Simulation summary

formula	space group	case	observed	theory	result
MgZnO2	P-6m2	+2% uniaxial strain along [1-100]	-	PBE	volume 11.6 Å³/atom
B2 IrAl	Pm-3m	pressurized to 10 GPa	-	PET-OMAD-S (machine-learned potential)	longitudinal speed of sound in a polycrystal 5.660 km/s; transverse speed of sound in a polycrystal 3.070 km/s; elastic Debye temperature 435.6 K
CaCuO2	P4/mmm	-	-	revPBE	density of states within about 0.2 eV of the Fermi level 0.185 states/eV per atom; mean Fermi velocity 6.485 10⁵ m/s
HfGeN2	P-6m2	-	-	PBEsol	lowest optical phonon at the zone centre (negative if imaginary) -257.1 cm⁻¹
TaTiMo	P3m1	cell parameters taken from TaWMo	-	PBE	calculated band gap 0.00 eV
zinc-blende GaAs	F-43m	-1% axial strain in the [110] direction	unstrained GaAs (F-43m): volume 22.59 Å³/atom (diffraction)	PET-OMat-S (machine-learned potential)	volume 23.7 Å³/atom
CSi3	R3m	-	-	r2SCAN	energy of formation 0.27 eV/atom
TiNbAl2	I-4m2	-	-	SevenNet-0 (machine-learned potential)	energy of formation -0.35 eV/atom
CsCl-type MgRh	-	-	a = 3.099 Å (diffraction)	PBEsol	density 7.210 g/cm³; mean distance to the nearest neighbour 2.670 Å; lattice constant a 3.083 Å; mean distance from the Rh site to its 8 nearest neighbours 2.670 Å
MgZn2Se3	I-4m2	-	-	PET-OMAD-S (machine-learned potential)	bulk modulus 56 GPa
omega-Ti	-	-	Ti (P63/mmc): volume 17.64 Å³/atom (diffraction)	r2SCAN	volume 17.0 Å³/atom
zircon-type LuVO4	I41/amd	-	band gap 3.87 eV (luminescence excitation spectra)	PBE0	calculated smallest direct gap 5.153 eV